Calculated properties

Task: estimate the HSE result for WMnNiAl (F-43m).
Answer: softest optical mode frequency at q = 0 (negative if unstable) 166.0 cm-1

Task: estimate the r²SCAN result for orthorhombic ordered PbGe0.4Si0.6 (Imm2) (lattice fixed to that of Sn5Ge2Si3).
Answer: DOS within ~0.2 eV of EF 0.184 states/eV per atom

Task: estimate the SevenNet-0 (machine-learned potential) result for RbNa2P (R-3m) (remark: doubtful: it relaxed to a cell whose proportions differ from the given one's by over 8%).
Answer: softest optical mode frequency at q = 0 (negative if unstable) 50.39 cm-1

Task: estimate the HSE result for rhombohedral LiLu2NbO6 (R3) (lattice fixed to that of LiLa2NbO6).
Answer: computed Eg^dir 4.821 eV

Q: What does GW (G₀W₀@HSE06) give for GaBP2 (P-4m2) (+0.8% uniaxial strain along [100])?
A: The computed Eg^dir is 1.675 eV.

Task: estimate the HISS+SOC result for InAlP2 (P-4m2).
Answer: volume 22.6 A^3/atom

Task: estimate the HISS result for triclinic Nb2O2IBr3 (P1) (+3% [010] uniaxial strain, lateral dimensions fixed).
Answer: computed Eg^dir 2.294 eV

Q: What does HSE give for Ag2GaBO4 (I-4) (+1.5% biaxial strain in the (001) plane)?
A: The strain component in the direction normal to (001) is -2.379 %.

Q: What does GGA-PBEsol give for hexagonal Ni2Al (P-62m)?
A: The DOS within ~0.2 eV of EF is 0.652 states/eV per atom.

Q: What does LDA give for orthorhombic Pb3ZnSSe3 (Amm2)?
A: The ΔHf is -0.48 eV atom⁻¹.

Q: What does r2SCAN+rVV10 give for cubic Mo6RuCo (Pm-3)?
A: The ΔHf is 0.09 eV atom⁻¹.

Task: estimate the GGA-PBEsol result for trigonal Cs2NaTa3O9 (P-3m1).
Answer: elastic stiffness c33 327.4 GPa, elastic stiffness c44 133.3 GPa, Poisson's ratio from the Hill-averaged bulk and shear moduli 0.244, aggregate compressional wave velocity VP 6.624 km s⁻¹, aggregate shear-wave velocity VS 3.856 km s⁻¹ and elastic Debye temperature θD 538.3 K

Q: What does GGA-PBEsol give for trigonal Ga2AlPSb2 (P3m1)?
A: The volume is 25.9 A^3/atom.

Q: What does WC give for cubic IrAu3 (Pm-3m)?
A: The ΔHf is 0.38 eV atom⁻¹.

Q: What does GGA-PBEsol give for Ru4GeSi3 (R3)?
A: The GH is 105.2 GPa, the isotropic Young's modulus in the Voigt–Reuss–Hill (VRH) scheme is 272.3 GPa, the elastic stiffness c11 is 380.2 GPa, the elastic stiffness c12 is 153.2 GPa and the elastic stiffness c13 is 130.2 GPa.

Q: What does r²SCAN give for monoclinic MgZnHfTiN4 (P2/m) ((001) in-plane biaxial strain of +2.4%)?
A: The unit-cell parameter a is 5.439 Å, the lattice constant b is 3.186 Å, the cell parameter along the c axis is 5.353 Å, the density is 7.097 g/cc, the average nearest-neighbor distance ⟨dNN⟩ is 2.164 Å and the minimum first-shell coordination distance d_min of Hf is 2.186 Å.

Q: What does r2SCAN+SOC give for tetragonal Ca2RhGaN (P4/mmm)?
A: The ΔHf is -0.62 eV atom⁻¹.

Task: estimate the GGA-PBEsol result for orthorhombic Hf2PtPd (Amm2).
Answer: B0 178 GPa

Q: What does GGA-PBEsol give for hexagonal ZrAgAl (P-6m2)?
A: The elastic stiffness c13 is 85.21 GPa, the elastic stiffness c33 is 145.2 GPa, the elastic stiffness c44 is 66.07 GPa, the Poisson's ratio from the Hill-averaged bulk and shear moduli is 0.280, the aggregate compressional wave velocity VP is 5.388 km s⁻¹ and the aggregate shear-wave velocity VS is 2.980 km s⁻¹.

Task: estimate the r²SCAN result for CsAgC2 (P4/mmm) (remark: without LO-TO splitting).
Answer: maximum zone-center phonon frequency (no LO-TO splitting) 2011 cm-1
Experiment gives CsAgC2 (P42/mmc) a highest zone-centre phonon of 1965 cm⁻¹ (powder, Raman).

Task: estimate the DD-RSH-CAM result for SrCd2O3 (Immm) (on the lattice of SrZn2O3).
Answer: computed Eg^dir 3.787 eV

Task: estimate the GGA-PBEsol result for SrMgCuGa (R3m) (remark: without LO-TO splitting).
Answer: maximum zone-center phonon frequency (no LO-TO splitting) 242 cm-1

Task: estimate the r²SCAN result for tetragonal AlBAs2 (P-4m2) ((001) in-plane biaxial strain of +0.75%).
Answer: softest optical mode frequency at q = 0 (negative if unstable) 85.87 cm-1

Task: estimate the MS1 result for trigonal ZrMoC (P31m).
Answer: DOS within ~0.2 eV of EF 0.592 states/eV per atom